Simulation summary

β-Si₃N₄, In replacing Si, 1 of 12 replaced
functional: HSE
remark: doubtful: the moment doesn't fit the electron count, so bands are partly filled on this k-mesh
calculated largest eigenvalue gap in the neighborhood of the Fermi level: 4.940 eV
calculated E_LUMO − E_HOMO: 0.000 eV
total spin magnetic moment of the cell: 0.736 Bohr magnetons
maximum local spin moment: 0.247 Bohr magnetons
experimental value: undoped Si3N4 (amorphous): band gap 5.0 eV (approximate value)

WCoSi (Pnma)
functional: PET-OMat-S (machine-learned potential)
atomic volume: 12.6 Å^3/atom

4H-CdI2 (P63mc), S substituting for I (site 1 of 2), 1 in 16
functional: r²SCAN+D4
remark: doubtful
total spin magnetic moment of the cell: 1 Bohr magnetons

Rb₂Sn₂O₃ (R-3m)
functional: r²SCAN
E_f: -1.61 eV/atom

Sn₂GeSi (P3m1), neutral missing Ge atom (next to 4 Si), supercell size: 32 atoms, reference: pure elements
functional: TPSS
remark: doubtful: it includes the strain energy of another functional's geometry
formation enthalpy: 1.35 eV

cubic antiperovskite Ca₃SiO
functional: MACE-MPA-0 (machine-learned potential)
atomic volume: 21.7 Å^3/atom
experimental value: Ca3SiO (Pnma): volume 20.98 Å³/atom (diffraction)

Y₆ScInN₈ (C2/m), Zr replacing Y (site 2 of 3), 1 of 12 replaced
functional: GGA-PBE
unit cell dimension a: 22.19 Å
lattice parameter b: 3.407 Å
unit cell dimension c: 5.914 Å
⟨d⟩ from the doped site to its 6 NNs: 2.328 Å
ΔV_atom/V_atom: -1.557 %

B2 AgSc, (110) surface, slab thickness = 9.6 Å
functional: WC
density of states N(E) averaged over approximately EF ± 0.2 eV: 1.036 states/eV per atom

Cd₂SeTe (P-4m2), neutral Cd-on-Te antisite, supercell size: 32 atoms, reference: pure elements
functional: PET-OMAD-S+D3(BJ) (machine-learned potential)
formation enthalpy: 2.14 eV

TaP (I4₁md), (110) surface, slab thickness = 5.9 Å
functional: PET-OMAD-S (machine-learned potential)
surface energy σ: 2.58 J/m^2

Co₂Ni₂AlIn₃ (I4mm)
functional: GGA-PBEsol
E_f: -0.12 eV/atom

WMoO₆ (Pmn2₁), 2D sheet, thickness of 2 layers
functional: DFT-LDA
IP: 8.98 eV

InGaSeTe (P3m1), Sb replacing Te (next to 3 Ga), 1 of 8 replaced
functional: PBE+D3(BJ)
unit cell dimension a: 4.059 Å
unit cell dimension c: 16.46 Å
⟨d⟩ from the doped site to its 3 NNs: 2.632 Å
ΔV_atom/V_atom: -1.096 %

MgI₂, 2D sheet
functional: revTPSS
calculated band gap: 3.94 eV

Bi₂Sb₂S₃Te₃, 2D sheet
functional: GGA-PBE
remark: doubtful
IP: 6.05 eV

BaMg2Tl (Fm-3m), (110) surface, 8.1 Å film
functional: PBE+D3(BJ)
remark: doubtful: it includes the strain energy of another functional's geometry
surface energy σ: 0.61 J/m^2